Computed values

compound & symmetry & functional & volume [Å3/atom] & lab value \\
\hline
IrTi3O & I4/mcm & r²SCAN & 13.4 & - \\
ferroelectric lithium metaniobate & - & r2SCAN+rVV10 & 10.5 & volume 10.63 Å³/atom (293 K, diffraction) \\
MoSc23Se24S24 & P1 & HSEsol & 20.2 & - \\
kesterite SnZnNa2S4 & - & r²SCAN & 24.6 & - \\
Cd11Zn4NbTe16 & Fmm2 & r2SCAN+rVV10 & 32.8 & - \\
Al8InAg7S16 & I-4 & r²SCAN & 21.8 & - \\
Pd3CuZn4 & P4/mmm & r²SCAN & 13.6 & - \\
Lu2Ba2O5 & Pbam & r²SCAN & 17.1 & - \\
Cr2Si2O7 & C2/m & r²SCAN & 10.4 & - \\
PtFe7 & Im-3m & r²SCAN & 12.4 & - \\
Y6Bi17TiO36 & P1 & r²SCAN & 17.1 & - \\
magnesium dibromide (MgBr2) & P-3m1 & r2SCAN+rVV10 & 26.5 & - \\